Computed values

Compound  Space group  Functional  Remark  Result  measured
TlNiUS3  Cmcm  r²SCAN  -  net magnetic moment μ 0.17 μB/atom  -
hexagonal NbMnSn$_{4}$  No. 180  r²SCAN  -  volume 22.0 A^3/atom  -
orthorhombic CaCr$_{6}$Ge$_{6}$  No. 38  r²SCAN  -  DOS(E$_{F}$) 0.27 per eV per atom  -
monoclinic Ca$_{3}$Ni$_{4}$Al$_{7}$  No. 12  r²SCAN  -  mean net atomic charge of Ca from Bader analysis 1.32 e; mean net atomic charge of Ni from Bader analysis -2.36 e; mean net atomic charge of Al from Bader analysis 0.78 e  -
Y5Bi4Te  Immm  r²SCAN+rVV10  -  imaginary part of the dielectric constant due to interband transitions at 3 eV 12; imaginary part of the dielectric constant due to interband transitions at 5 eV 8.6  -
monoclinic K$_{3}$Ce$_{2}$ThS$_{6}$  No. 12  r²SCAN+rVV10  -  max. atomic-sphere spin moment m$_{s}$ 1.10 μB  -
monoclinic Tl$_{2}$SiS$_{3}$  No. 12  HSE  -  computed E$_{g}$^dir 2.52 eV; computed electronic band gap E$_{g}$ with SOC included 2.35 eV; computed direct band gap with SOC 2.36 eV  Tl2SiS3 (P-1): band gap = 2.6 eV
rhombohedral AgZnF$_{3}$  No. 148  r²SCAN  -  stiffness matrix element C$_{11}$ 103 GPa; stiffness matrix element C$_{12}$ 73.1 GPa; stiffness matrix element C$_{13}$ 70.1 GPa; stiffness matrix element C$_{33}$ 96.1 GPa; stiffness matrix element C$_{44}$ 7.6 GPa; stiffness matrix element C$_{14}$ -0.4 GPa  -
monoclinic C$_{6}$H$_{5}$BrN$_{2}$O  No. 14  r²SCAN+rVV10  -  closest H–N contact distance 1.02 Å; closest C–H contact distance 1.08 Å; closest C–O contact distance 1.24 Å; closest C–N contact distance 1.31 Å; closest C–Br contact distance 1.92 Å  -
monoclinic SrTh(PO$_{4}$)$_{2}$  No. 5  r²SCAN  -  energy separation between the two highest valence bands 0.18 eV  -
monoclinic ZnInGa$_{4}$  No. 12  r²SCAN  -  In NQCC (absolute value) 45.1 MHz; highest In NQR frequency 7.50 MHz  -
triclinic PbC$_{12}$N$_{4}$H$_{10}$Br$_{2}$  No. 2  r²SCAN+rVV10  -  volume 13.2 A^3/atom  volume = 13.54 Å³/atom (100 K, diffraction)
orthorhombic Nb$_{3}$Rh$_{2}$Ir$_{3}$  No. 71  r²SCAN  -  ρλ along the worst axis 16.1 ×10⁻¹⁶ Ω m²  -
rhombohedral CsBiBe$_{2}$Br$_{8}$  No. 148  r²SCAN shifted to the HSE06 gap + spin-orbit coupling  -  refractive index perpendicular to the c axis at 589 nm 2.22; refractive index n$_{c}$ at 589 nm 2.27  -
monoclinic CsTl$_{2}$BrF$_{2}$  No. 11  r²SCAN+rVV10  -  electron effective mass 0.85 m_e  -
TaCo4B2  Cmmm  r²SCAN + spin-orbit coupling  -  spin magnetization μ₀M 0.93 T  -
trigonal Ru$_{3}$P$_{2}$  No. 164  r²SCAN  -  mean net atomic charge of Ru from Bader analysis 0.08 e; mean net atomic charge of P from Bader analysis -0.12 e  -
Cu2AuGe4  C2/m  r²SCAN  -  mean net atomic charge of Cu from Bader analysis -0.05 e; mean net atomic charge of Au from Bader analysis -0.58 e; mean net atomic charge of Ge from Bader analysis 0.17 e  -
NbAgZn6  P4/mmm  r²SCAN  -  lightness (L*) 77; a* -2; colour coordinate b* -1; chroma (C*$_{ab}$) 2  -
orthorhombic barium tellurite  No. 62  r²SCAN  -  computed E$_{g}$^dir 3.97 eV; computed electronic band gap E$_{g}$ with SOC included 3.90 eV  BaTeO3 (P21/m): smallest direct gap = 3.8 eV (powder, diffuse reflectance), band gap = 3.7 eV (powder, diffuse reflectance)
tetragonal TiV$_{2}$PtN  No. 123  r²SCAN  -  occupation n_2p per N atom 4.2; mean energy of the filled nitrogen 2p states measured from the Fermi level -5.82 eV  -
hR24-tungsten triboride  No. 166  r²SCAN  -  R(450 nm) 44 %; R(550 nm) 41 %; R(633 nm) 41 %; R(650 nm) 40 %  -
orthorhombic Sr$_{3}$Ni$_{3}$Cu  No. 63  r²SCAN  -  enthalpy of formation 0.05 eV/atom  -
rhombohedral Sr$_{3}$ZnPdO$_{6}$  No. 167  HSE  -  computed E$_{g}$^dir 3.89 eV; computed electronic band gap E$_{g}$ with SOC included 3.83 eV  -
monoclinic Ag$_{2}$InGaTe$_{2}$Se$_{2}$  No. 5  r²SCAN + spin-orbit coupling  -  Δ$_{SO}$ 0.46 eV; spin splitting ΔE$_{VB}$ 17 meV; VB spin-splitting coefficient α 0.44 eV Å; spin-orbit-induced spin splitting in the conduction band 0.00 meV; coefficient α of the linear-in-k spin splitting in the conduction band 0.18 eV Å  -
LiMg2ScSe4  P2/m  r²SCAN  -  closest Li–Se contact distance 2.68 Å; closest Sc–Se contact distance 2.69 Å; closest Mg–Se contact distance 2.71 Å  -
monoclinic Ag$_{4}$BrCl$_{6}$  No. 8  HSE  -  computed energy gap 0.35 eV  -
monoclinic ZrSiP$_{2}$  No. 6  r²SCAN  metallic, and in good metals electrons carry most of the heat  Pugh ratio (K/G) 1.37; longitudinal wave velocity 7.30 km/s; shear wave velocity 4.44 km/s; average elastic wave velocity v$_{m}$ 4.91 km/s; T$_{Debye}$ 568 K; theoretical minimum κ$_{L}$ 1.4 W/(m K)  -
gamma-phase Ni$_{2}$Zn$_{11}$  -  r²SCAN  -  lightness (L*) 85; a* 1; colour coordinate b* 2; chroma (C*$_{ab}$) 3  -
rhombohedral lutetium sulfide  No. 167  r²SCAN  -  S NQCC (absolute value) 4.27 MHz; highest S NQR frequency 2.15 MHz  -
monoclinic Pd$_{5}$Cu$_{2}$  No. 15  r²SCAN  -  net magnetic moment μ 0.14 μB/atom  -
trigonal CoTaTe$_{2}$  No. 156  r²SCAN + spin-orbit coupling  -  spin splitting ΔE$_{VB}$ 100 meV; spin-orbit-induced spin splitting in the conduction band 150 meV  -